Crystal	Symmetry	experiment	Theory	Atomic volume [Å^3/atom]
palladium chromium oxide Pd₃CrO₆	Cmmm, No. 65	-	DFT (r2SCAN)	11.0
Ni-Ir-Cu compound Ni₆IrCu₂	C2/m, No. 12	-	DFT (r2SCAN)	11.4
Ti-W compound TiW	I4/mmm, No. 139	-	DFT (r2SCAN)	16.1
potassium cerium niobium oxide K₃CeNb₂O₈	P3̄m1, No. 164	-	r2SCAN+U	18.5
Na4Ag2SbP	Amm2	-	DFT (r2SCAN)	23.9
Y-Sc-Au compound Y₄ScAu₅	P4/mmm, No. 123	-	DFT (r2SCAN)	22.3
rubidium iron iodide RbFe₂I₈	C2/m, No. 12	-	r2SCAN+U+rVV10	47.0
C15H10Br2N2O2	P-1	-	r2SCAN+rVV10	11.2
Zr-Cu-Sn compound Zr₃Cu₄Sn₄	I4̄2m, No. 121	-	DFT (r2SCAN)	21.1
europium indium arsenide EuInAs	P4/nmm, No. 129	-	r2SCAN+rVV10	27.4
PbCdOCl2	P21/c	-	DFT (r2SCAN)	23.0
Bi₂O₂(AsO₄)	P2₁/c, No. 14	-	DFT (r2SCAN)	14.0
Y-Rh-Al compound YRhAl	Pnma, No. 62	-	DFT (r2SCAN)	19.1
thallium copper mercury fluoride TlCuHg₂F₈	P1̄, No. 2	-	r2SCAN+U	14.1
Zr₄Ti₂C₃Sb₃	C2/c, No. 15	-	DFT (r2SCAN)	17.0
Pd₈GeSb₂	Immm, No. 71	-	DFT (r2SCAN)	16.5
Ti-Fe-Al compound Ti₃Fe₄Al	P4/mmm, No. 123	-	DFT (r2SCAN)	12.4
CsTl2CrCl6	P21/c	-	r2SCAN+U+rVV10	29.4
Rb3Ag2HgCl9	P-3m1	-	r2SCAN+rVV10	26.7
double perovskite Sr₂ZnOsO₆	-	-	DFT (r2SCAN)	12.3
Sr-Mg-Zn compound Sr₂MgZn₂	C2/c, No. 15	-	DFT (r2SCAN)	29.0
PbSc₂(SeO₃)₄	P1, No. 1	-	DFT (r2SCAN)	15.4
Mg₇Si₂O₈(OH)₆	P6₃, No. 173	volume = 8.81 Å³/atom (diffraction)	DFT (r2SCAN)	8.8
aluminum titanium vanadium nitride AlTi₂V₂N₃	P6₃/mmc, No. 194	-	DFT (r2SCAN)	10.8